Calculations on Fe2Rh2H (iron rhodium hydride) (Cmce, No. 64) with r²SCAN yield a largest atom-resolved magnetic moment of 3.17 μB, a saturation magnetization of 1.67 T, a spin polarization ratio at the Fermi energy (absolute value) of 58 % and a magnetic energy difference ΔE = E_other − EFM (lowest-energy other order) of 18 meV per magnetic atom.

With r2SCAN+DMFT at 600 K with a fixed double counting, we obtain for Li2LaFe4As4 (lithium lanthanum iron arsenide) (I4/mmm, No. 139) (double counting: fixed, bands: r2scan, kelvin: 600) a share of the density of states projected onto magnetic ions at the poorer gap edge in dynamical mean-field theory (0 if there is no gap or a wide band sets it) of 0.00 %.

Calculations on ZnMnCrTe3 (zinc manganese chromium telluride) (P3m1, No. 156) with r2SCAN+rVV10 (remark: the magnetic order is undecided) yield a largest atom-resolved magnetic moment of 4.39 μB, a saturation magnetization of 0.29 T, a spin polarization ratio at the Fermi energy (absolute value) of 0.00 % and a magnetic energy difference ΔE = E_other − EFM (lowest-energy other order) of -57 meV per magnetic atom.

Calculations on V3Fe3Sn4 (P4/mmm) with r²SCAN yield a largest atom-resolved magnetic moment of 3.03 μB, a saturation magnetization of 0.42 T, a spin polarization ratio at the Fermi energy (absolute value) of 5 % and a magnetic energy difference ΔE = E_other − EFM (lowest-energy other order) of 4 meV per magnetic atom.

With r²SCAN, we obtain for intermetallic Y2TiAl (P1, No. 1) a mean atomic volume of 24 Å^3/atom.

With r2SCAN+rVV10, we obtain for Cr2GeTe3 (P21/m, No. 11) a ΔEf of -0.3 eV atom⁻¹.

Calculations on RaMn2N2 (radium manganese nitride) (I-4m2, No. 119) with r²SCAN yield a ΔEf of -0.4 eV atom⁻¹.

With r²SCAN, we obtain for θ-Al2O3 a ΔEf of -3.3 eV atom⁻¹. As measured, Al2O3 (R-3c) has a formation enthalpy of -1675 kJ/mol (298.15 K).

Calculations on intermetallic ZrMoGa3 (C2, No. 5) with r²SCAN yield a ΔEf of -0.4 eV atom⁻¹.

With r²SCAN, we obtain for YAlB4 (Cmmm) a theoretical density of 4.32 g cm⁻³, an energy above the lowest-energy combination of other phases of 15 meV atom⁻¹, an E_coh of 5.95 eV atom⁻¹ and a DOS(EF) of 0.12 per eV per atom.

With HSE, we obtain for Cs6MgGe8 (cesium magnesium germanide) (Fmm2, No. 42) a computed smallest valence-to-conduction band separation at the same k-point of 1.88 eV, a computed band gap with SOC of 1.86 eV, a theoretical density of 4.04 g cm⁻³ and an energy above the lowest-energy combination of other phases of -24 meV atom⁻¹.

Calculations on intermetallic Ti4Co2Pd3Sn4 (P42/nmc, No. 137) with r²SCAN yield a mean atomic volume of 18 Å^3/atom.